Computed values

LaP3O9 in C2/m
functional: r²SCAN
volume: 14.2 Å³ per atom
experimental value: LaP3O9 (C2221): volume 13.90 Å³/atom (diffraction)

TiIrP in F-43m
functional: r²SCAN+rVV10
lowest optical phonon frequency at Γ: 258 cm^-1
max. Gamma-point phonon frequency (incl. LO/TO splitting): 321 cm^-1
mean infrared-active phonon frequency: 261 cm^-1

LiCaBi in Pnma
functional: r²SCAN+rVV10
volume: 25.6 Å³ per atom

L21 LuCu2In
functional: linear response in r²SCAN
electron-phonon coupling constant λ: 0.32

NiAlSi in F-43m
functional: PBEsol
resistivity of a square wire of width 8 nm at 300 K: 14.8 μΩ·cm

CuBSe2 in P-4m2, temperature: 300, carriers: holes, doping: 19
functional: r²SCAN
ε_static as supplied to AMSET: 11.5
effective polar optical phonon energy: 48 meV
longitudinal modulus M passed to AMSET: 164 GPa

CaLa2Sn in P4/mmm
functional: r²SCAN
E_f: -0.49 eV atom⁻¹

GaTeCl in Pnnm, gap: HSE06, wavelength: 589, thickness: 500
functional: r²SCAN+rVV10 with independent particles and HSE06's gap, where absorption reaches 1 per μm
remark: by direct transitions alone, 0.15 eV above the indirect gap
photon energy at α = 1 × 10⁴ cm⁻¹: 3.18 eV

Mg3SnI6Cl2 in P-3m1
functional: r²SCAN+rVV10
volume: 33.5 Å³ per atom

CsZn4Sb3 in R-3m
functional: r²SCAN
D_calc: 5.56 g/cc
decomposition energy (negative if stable): 33 meV per atom
atomization energy per atom: 1.99 eV atom⁻¹
total DOS at the Fermi energy: 0.13 per eV per atom

Rb2Se2S in Cmc21
functional: r²SCAN+rVV10
E_f: -0.94 eV atom⁻¹

3R-BN, wavelength: 1064
functional: at 1064 nm, r²SCAN carried to HSE06's gap by Miller's rule
largest effective NLO coefficient among phase-matching directions at 1064 nm: 10.93 pm/V
phase-matched figure of merit d_eff²/n³ at 1064 nm: 14.51 pm²/V²
d_powder(1064 nm): 8.29 pm/V
max. d_SHG (all polarizations parallel, λ = 1064 nm): 11.97 pm/V

CsRbPb2Br6 in I-42m
functional: r²SCAN+rVV10
E_f: -1.45 eV atom⁻¹

NiAs-type BaO
functional: HSE06
calculated electronic band gap: 3.65 eV
experimental value: BaO (Fm-3m): band gap 4.2 eV (single crystal)

CaLa3Si8 in P-4m2
functional: r²SCAN+rVV10
total magnetic moment per atom: 0.00 μB per atom

Sc2Zr4NbIr3 in P4/mbm
functional: r²SCAN
E_f: -0.61 eV atom⁻¹

Au3Cd in Pm-3m
functional: r²SCAN
flat-surface solar absorptance: 19 %
−ε1/ε2 at 633 nm: 2.18
reflectivity R(λ = 633 nm): 79 %
daylight transmittance at a film thickness of 10 nm: 46 %
reflectance contrast between polarisations at 633 nm: 0 points
middle principal plasma frequency normalised by the highest: 1

PdZrSe2S2 in R-3m, non-spin-polarized
functional: r²SCAN+rVV10
elastic shear modulus: 18.1 GPa
elastic modulus: 46.4 GPa

NaZnCo2O4 in Imma
functional: r²SCAN
E_f: -1.42 eV atom⁻¹

Ca2NBr in R-3m
functional: r²SCAN+rVV10
total magnetic moment per atom: 0.00 μB per atom

La2N in I4_1/amd
functional: PBEsol
calculated electronic band gap: 0.00 eV

Ca2BeSi3N6 in P1
functional: r²SCAN
D_calc: 3.31 g/cc
decomposition energy (negative if stable): 1 meV per atom
atomization energy per atom: 5.65 eV atom⁻¹

RbNa2Nb3O9 in P3c1
functional: r²SCAN+rVV10
E_f: -2.75 eV atom⁻¹

RbAgZnS2 in P2_1/c, temperature: 300
functional: r²SCAN+rVV10
LTC in the direction of easiest heat flow at 300 K from the phonon Boltzmann equation at the r2SCAN level: 0.82 W/m-K
r2SCAN-BTE orientationally averaged lattice thermal conductivity at 300 K in the isotopically pure limit: 0.73 W/m-K
four-phonon scattering rate of heat-carrying phonons normalized to their total rate at 300 K (Boltzmann equation, r2SCAN functional): 15 %
phonon mean free path at 50% cumulative lattice thermal conductivity at 300 K (BTE, r2SCAN): 27.1 nm
phononic thermal conductivity κph parallel to the crystallographic a axis at 300 K from the BTE at the r2SCAN level: 0.75 W/m-K
r2SCAN lattice thermal conductivity κL in the b direction at 300 K from the phonon Boltzmann equation: 0.67 W/m-K

In4GeSiS4 in P-3m1
functional: a calculation of effective masses (r²SCAN on HSE06's structure, without spin-orbit coupling)
remark: or more
mh* along the heaviest direction: 50 mₑ

Sr2InTaO6 in I4/m
functional: HSE06
optical dielectric constant: 3.92
lowest optical phonon frequency at Γ: -78 cm^-1
max. Gamma-point phonon frequency (incl. LO/TO splitting): 841 cm^-1

LuAuO2 in R-3m
functional: r²SCAN
electron DOS mass: 0.69 mₑ
m*e along the lightest axis: 0.37 mₑ
m*e along the heaviest axis: 0.97 mₑ
energy of the next band above the CBM at the same k-point, relative to the CBM: 3.20 eV
DOS effective mass md* for holes: 3.30 mₑ
minimum eigenvalue of the hole effective-mass tensor: 0.50 mₑ

LuY3ZrIn3 in P-6c2
functional: r²SCAN
D_calc: 6.65 g/cc
atomization energy per atom: 4.18 eV atom⁻¹
total DOS at the Fermi energy: 0.691 per eV per atom

RhSn in P-62m
functional: PBEsol
ρel-ph (T = 300 K, lowest-resistivity direction): 2.30 μΩ·cm
resistivity anisotropy ρ_max/ρ_min: 18.75
resistivity of a square wire of width 8 nm at 300 K: 5.1 μΩ·cm

TlCu2Se2 in I4/mmm
functional: anisotropic Eliashberg theory in r²SCAN
anisotropic Migdal–Eliashberg critical temperature Tc calculated with r²SCAN: 0.0 K

LaSiH in Cmcm
functional: PBEsol
resistivity of a square wire of width 8 nm at 300 K: 34.1 μΩ·cm

CsLi2TlCl4 in P-4m2
functional: DD-r²SCANH with spin-orbit coupling
calculated electronic band gap: 5.97 eV